We ran DFT-PBE on TiSnS4 (space group No. 119) (under 3 GPa pressure) and found that its relative change in volume ΔV/V0 is -5.001 %. When As8S9 (space group No. 166) is calculated with revPBE+D3(BJ) (remark: doubtful: it includes the strain energy of another functional's geometry), the E_form is -0.22 eV atom⁻¹. We ran DFT-PBE on Mn2V2CP2 (space group No. 189) and found that its cell volume per atom is 11.4 A^3/atom. When unstrained InAs (F-43m) is measured, the highest zone-centre phonon is 217 cm⁻¹ (at room temperature, by Raman scattering). We ran PET-OMat-S (machine-learned potential) on zincblende InAs (space group No. 216) (under +2.25% shear between [001] and [110]) (remark: without LO-TO splitting) and found that its ω_max(Γ) is 200 cm-1. We ran DFT (LDA) on SnGeSSe (space group No. 26) ([001] axis strained uniaxially by +1.5%) and found that its cell volume per atom is 22.5 A^3/atom. When Al3PAs2 (space group No. 156) (biaxial ε∥ = +1%, (0001) plane) is calculated with PET-MAD-S 1.6 (machine-learned potential), the cell volume per atom is 22.4 A^3/atom. When ordered NiP0.5As0.5 (space group No. 187) (biaxial ε∥ = +2%, (0001) plane) is calculated with DFT-PBEsol, the lowest q = 0 optical phonon frequency ν_opt (minus sign if imaginary) is 84.81 cm-1. We ran DFT (LDA) on α-GeSe (space group No. 62) ([001] axis strained uniaxially by -0.75%) (remark: doubtful: it relaxed to a cell whose proportions differ from the given one's by over 8%) and found that its total energy per atom referenced to zero strain is 0.106 meV atom⁻¹ and its σ_uniaxial (tensile > 0) is -0.174 GPa. We ran r2SCAN+D3(BJ) on HSe (space group No. 92) and found that its calculated direct gap Eg,dir is 2.991 eV. We ran DFT-PBE on Cu2AlSb (space group Pmn21) (+3% uniaxial strain along [001], other dimensions held) and found that its avg. NN distance rNN is 2.584 Å, its d_min(Al–first shell) is 2.527 Å and its maximum first-shell bond length around aluminum is 2.685 Å. We ran rev-vdW-DF2 on Ti2Sn2S5Se3 (space group No. 6) and found that its calculated band gap Eg is 0.00 eV. We ran DFT-PBEsol on AgCu4NiSn2 (space group R3m) (at 2 GPa) and found that its density of states within about 0.2 eV of the Fermi energy is 0.305 states/eV per atom.